First-principles data

Task: estimate the SCAN result for RhIr₂Mg₆ [P3̄m1, no. 164].
Answer: cell volume per atom 16.0 Å³/atom

Q: What does SG4 give for RuFe₂YLa₂Si₆ [C2/m, no. 12]?
A: The cell volume per atom is 17.5 Å³/atom.

Task: estimate the HISS result for Al₆PdCa [P4/mmm, no. 123] (-1.6% biaxial strain in the (001) plane).
Answer: cell volume per atom 19.0 Å³/atom

Q: What does r2SCAN+D3(BJ) give for Nb5Ga [P2/m] (+1.5% uniaxial strain along [100])?
A: The cell volume per atom is 17.3 Å³/atom.

Q: What does PBEsol give for Zr6Si2Al [P-62m]?
A: The cell volume per atom is 19.7 Å³/atom.

Q: What does HSE06 give for Sc₃Se₂S [Immm, no. 71] (+2% uniaxial strain along [001])?
A: The cell volume per atom is 19.5 Å³/atom.

Q: What does PBEsol give for Bi₂HfBa [R3̄m, no. 166] (-1% biaxial strain in the (0001) plane)?
A: The cell volume per atom is 32.5 Å³/atom.

Q: What does PBEsol give for Zr₄Ti₂B₃C [C2, no. 5]?
A: The cell volume per atom is 15.0 Å³/atom.

Task: estimate the PBEsol result for Pd₄SO₃ [I4̄2m, no. 121].
Answer: cell volume per atom 13.6 Å³/atom

Q: What does r2SCAN give for magnesium orthosilicate (Mg₂SiO₄) [P3̄m1, no. 164] (+2.4% uniaxial strain along [1-100])?
A: The cell volume per atom is 10.5 Å³/atom.
In experiments on unstrained Mg2SiO4 (Pnma), the volume is 10.37 Å³/atom (298 K, diffraction).

Q: What does BLYP give for indium vanadate (InVO₄) [Cmcm, no. 63]?
A: The cell volume per atom is 14.9 Å³/atom.
Experiment gives InVO4 (Cmcm) a volume of 13.53 Å³/atom (diffraction).

Q: What does LDA give for Pt₂TiZrSi₂ [P4̄m2, no. 115]?
A: The cell volume per atom is 17.3 Å³/atom.

Task: estimate the PBEsol result for Pd4AuSn [C2/m] (+0.75% uniaxial strain along [001]).
Answer: cell volume per atom 15.7 Å³/atom

Q: What does LDA give for BaAsO₃ [Fm3̄m, no. 225]?
A: The cell volume per atom is 12.6 Å³/atom.

Task: estimate the rVV10 result for HfPtSSe3 [P3m1].
Answer: cell volume per atom 23.6 Å³/atom

Task: estimate the HSE12 result for Al₃NiRu₂ [P4/mmm, no. 123].
Answer: cell volume per atom 12.7 Å³/atom